Simulation summary

Task: estimate the AM05 result for MnNb4 (space group I4/m) (+3% biaxial strain in the (001) plane, other dimensions held).
Answer: density of states within about 0.2 eV of the Fermi level 0.981 states/eV per atom

Task: estimate the PET-OMAD-S (machine-learned potential) result for Ba2LaNbO6 (space group I4/m) (+1.6% uniaxial strain along [100]).
Answer: energy relative to the unstrained cell 1.044 meV/atom and uniaxial stress, positive in tension 1.366 GPa

Q: What does HSE06 give for ordered SnS0.4Se0.4Te0.2 (space group R3m) (+2.4% biaxial strain in the (10-10) plane)?
A: The volume is 28.4 Å³ per atom.

Q: What does AM05 give for Ag3Se4Ta (space group P-43m)?
A: The hole mass (harmonic mean over directions) is 0.625 m_e.

Q: What does LDA give for Cl6Cu2Ti (space group R3) (remark: doubtful)?
A: The hole mass (harmonic mean over directions) is 1.296 m_e.

Q: What does r2SCAN give for BrGaH (space group C2/m)?
A: The formation energy is -0.38 eV per atom.

Q: What does r2SCAN+D4 give for ordered Al0.75Ga0.25P0.25As0.25Sb0.5 (space group Amm2)?
A: The volume is 25.0 Å³ per atom.

Task: estimate the PET-OMAD-S (machine-learned potential) result for In2AsBi (space group I-42d).
Answer: lowest optical phonon at the zone centre (negative if imaginary) 27.66 cm⁻¹

Task: estimate the PET-OMAD-S (machine-learned potential) result for GeO4Zr (space group Cmmm).
Answer: volume 11.1 Å³ per atom
In the lab, GeO4Zr (I41/a) shows a volume of 10.41 Å³/atom (diffraction).

Task: estimate the BEEF-vdW result for PtRu5 (space group P-62m).
Answer: resistivity times mean free path, ρλ (along c) 5.914 10⁻¹⁶ Ω m²

Q: What does SevenNet-l3i5 (machine-learned potential) give for CuAl2-type NiTa2 (-2% biaxial strain in the (100) plane)?
A: The lowest optical phonon at the zone centre (negative if imaginary) is 86.76 cm⁻¹.

Q: What does HSE06+D3(BJ) give for NbWSSe3 (space group P3m1) (+0.8% biaxial strain in the (0001) plane)?
A: The calculated band gap is 0.00 eV.

Q: What does r2SCAN give for 9R-BaO3Ru (space group R-3m) (-0.8% uniaxial strain along [0001])?
A: The density of states within about 0.4 eV of the Fermi level is 0.593 states/eV per atom, the energy relative to the unstrained cell is 0.607 meV/atom and the uniaxial stress, positive in tension is -1.778 GPa.

Task: estimate the r2SCAN result for La3SeS2 (space group P-3m1).
Answer: formation energy -2.39 eV per atom

Q: What does HISS give for NiTa7 (space group P4/mmm) (on the lattice of TiTa7)?
A: The calculated band gap is 0.00 eV.

Task: estimate the PBEsol result for PdIn2 (space group P4/mmm).
Answer: resistivity times mean free path, ρλ (mean over directions) 10.41 10⁻¹⁶ Ω m², resistivity times mean free path, ρλ (in the basal plane) 10.87 10⁻¹⁶ Ω m², resistivity times mean free path, ρλ (along c) 9.592 10⁻¹⁶ Ω m², Poisson's ratio (Hill average) 0.368, longitudinal speed of sound in a polycrystal 3.542 km/s and transverse speed of sound in a polycrystal 1.618 km/s

Task: estimate the r2SCAN result for Au3Fe6Ir2Rh (space group C2/m).
Answer: volume 14.1 Å³ per atom

Task: estimate the PBEsol result for Ba3Hf2O9Pb (space group P-3m1).
Answer: bulk modulus 152 GPa

Q: What does r2SCAN give for Ag2In (space group C2/c)?
A: The volume is 18.9 Å³ per atom.

Task: estimate the OFR2 result for La3FeSb (space group P4mm).
Answer: formation energy -0.56 eV per atom

Q: What does r2SCAN give for As5B3GaIn (space group Cm)?
A: The mean distance from Ga to its 4 nearest neighbours is 2.408 Å and the mean distance from B to its 4 nearest neighbours is 2.143 Å.

Task: estimate the PET-OMat-S (machine-learned potential) result for Ag3Co2 (space group R-3m).
Answer: shear modulus (Hill average) 35.99 GPa, Young's modulus (Hill average) 97.65 GPa, elastic constant C11 189.2 GPa, elastic constant C12 100.3 GPa, elastic constant C13 68.38 GPa and elastic constant C33 175.1 GPa

Task: estimate the r2SCAN+D3(BJ) result for delafossite AgAlO2 (space group R-3m) (-1.6% biaxial strain in the (0001) plane).
Answer: calculated band gap 1.83 eV
Experimentally, unstrained AgAlO2 (3-layer polytype, R-3m) has a band gap of 3.2 eV (powder, diffuse reflectance).

Q: What does HSE06 give for KTaO3 (space group Pm-3m) (+1.2% shear strain between [001] and [110]) (remark: without LO-TO splitting)?
A: The highest zone-center phonon is 535 cm⁻¹.
Experiment gives unstrained KTaO3 (Pm-3m) a highest zone-centre phonon of 543 cm⁻¹ (powder, 300 K, infrared reflectivity).

Task: estimate the AM05 result for ordered In0.5Al0.5Sb (space group R3m).
Answer: volume 32.0 Å³ per atom

Q: What does SevenNet-0 (machine-learned potential) give for VPd2Au (space group P4/mmm) (-0.75% uniaxial strain along [100]) (remark: without LO-TO splitting)?
A: The highest zone-center phonon is 229 cm⁻¹.

Q: What does PBEsol give for CaSnTe2 (space group P4/mmm)?
A: The formation energy is -0.97 eV per atom.

Task: estimate the WC result for InLa2Si (space group P4/mmm).
Answer: formation energy -0.53 eV per atom

Q: What does r2SCAN give for Li3SbSe4 (space group I-42m) (on the lattice of Li3SbS4) (remark: without LO-TO splitting)?
A: The highest zone-center phonon is 457 cm⁻¹.

Task: estimate the MS1 result for Hg3I2Te2 (space group I2_13).
Answer: formation energy -0.33 eV per atom

Task: estimate the PBEsol result for V3Mo5 (space group Im-3m).
Answer: density of states within about 0.2 eV of the Fermi level 0.537 states/eV per atom, shear modulus (Hill average) 95.62 GPa, Young's modulus (Hill average) 254.9 GPa, elastic constant C11 446.6 GPa, elastic constant C12 158.6 GPa and elastic constant C44 72.29 GPa

Q: What does r2SCAN give for La2O2Te (space group I4/mmm)?
A: The lowest optical phonon at the zone centre (negative if imaginary) is 72.57 cm⁻¹, the mean lattice thermal conductivity at 300 K is 8.647 W/(m K), the lattice thermal conductivity across the c axis at 300 K is 10.69 W/(m K), the lattice thermal conductivity along the c axis at 300 K is 4.552 W/(m K) and the mean lattice thermal conductivity at 300 K with a single isotope of each element is 8.886 W/(m K).